DFT results

Calculations on tetragonal GeSi3O8 (No. 81) ((001) biaxial strain, ε = +1%) with PET-MAD-S 1.6 (machine-learned potential) yield an average volume per atom of 15.4 Å3/atom.
With PBEsol, we obtain for Au3Cu (Pm-3m) (+1% uniaxial strain along [001]) a lowest zone-center optical phonon frequency (negative if imaginary) of 85.36 cm^-1.
With rigid-ion Morse (force field), we obtain for MgCr2O4 (Fd-3m) (remark: not the ground state) an average volume per atom of 10.6 Å3/atom. Measurements on it find a volume of 10.32 Å³/atom (293 K, diffraction).
With PBE, we obtain for orthorhombic Mn2Co2N (No. 65) (+1% strain applied along the [100] axis) a net spin moment of 1.40 Bohr magnetons per atom.
Calculations on an isolated sheet of WS2 (tungsten disulphide) with rSCAN yield a work function of 5.96 eV.
Calculations on CdCl2 (R-3m) with PBE+D3 yield a formation energy of -1.18 eV per atom. As measured, CdCl2 (R-3m) has a formation enthalpy of -1.353 eV/atom (C19, 298.15 K).
With MACE-MPA-0 (machine-learned potential), we obtain for trigonal RhCo (No. 156) ((0001) biaxial strain, ε = +2.4%) a strain energy Es of 20.51 meV per atom and an avg. in-plane stress (+ = tension) of 9.977 GPa.
With PBE, we obtain for orthorhombic MnCoNi2B2 (No. 42) a formation energy of -0.26 eV per atom.
Calculations on monoclinic GeSi2O6 (No. 5) (-4.5% equibiaxial strain in (001), other strain components zero) with CHGNet 0.3.0 (machine-learned potential) yield a strain energy Es of 12.85 meV per atom and an avg. in-plane stress (+ = tension) of -3.364 GPa.
Calculations on monoclinic AlB5N6 (No. 8) ((001) biaxial strain, ε = +2.4%) with PBE yield a calculated E_gap of 4.80 eV.
Calculations on orthorhombic HgBe3S2Se2 (No. 25) ((010) biaxial strain, ε = +1%) with PET-OMAD-S (machine-learned potential) yield a strain energy Es of 1.735 meV per atom and an avg. in-plane stress (+ = tension) of 1.526 GPa.
Calculations on trigonal Ga3Al3N5P (No. 156) with PET-MAD-S 1.6 (machine-learned potential) yield a lowest zone-center optical phonon frequency (negative if imaginary) of 72.73 cm^-1.
Calculations on InBNSb (R3m) (+0.75% uniaxial strain along [11-20]) with SevenNet-l3i5 (machine-learned potential) yield a strain energy Es of 0.152 meV per atom and an axial stress under uniaxial loading (tensile positive) of 0.354 GPa.
Calculations on W2CoPtP2 (Pmn21) (-0.5% biaxial strain in the (001) plane) with vdW-DF yield a DOS within ~0.4 eV of EF of 0.615 states/eV per atom.
With PBEsol, we obtain for YSc6InN8 (C2/m) (-1.5% biaxial strain in the (001) plane) (remark: doubtful: the gap is so narrow that the bands may be inverted) a hole effective mass (harmonic mean over directions) of 0.388 m_e.
Calculations on rhombohedral In8P3NAs4 (No. 160) with MACE-MPA-0 (machine-learned potential) yield an average volume per atom of 26.4 Å3/atom.
Calculations on VReS2Te2 (P-6m2) with HSEsol yield a calculated E_gap of 0.00 eV.
With MS2, we obtain for monoclinic Pb2SeTe (No. 6) an average volume per atom of 31.0 Å3/atom.
With PBE, we obtain for In4NP2Sb (P-4m2) a formation energy of 0.03 eV per atom.
With PET-OMAD-S (machine-learned potential), we obtain for hcp Si (P63/mmc) (remark: doubtful: it includes the strain energy of another functional's geometry) a relative energy E_rel (reference: Pm-3m structure) of 137.3 meV per atom.
Calculations on Ba2LaCu3O7 (Pmmm) (+1% biaxial strain in the (001) plane) with PBEsol yield an average volume per atom of 13.8 Å3/atom.
With PBE, we obtain for monoclinic SnSiO4 (No. 5) (remark: doubtful) a hole effective mass (harmonic mean over directions) of 6.556 m_e.
Calculations on monoclinic Sn2Pb2SeTe3 (No. 6) with rev-vdW-DF2 yield an average volume per atom of 32.2 Å3/atom.
With PBE0, we obtain for monoclinic H2MnO2 (No. 12) a net spin moment of 0.00 Bohr magnetons per atom.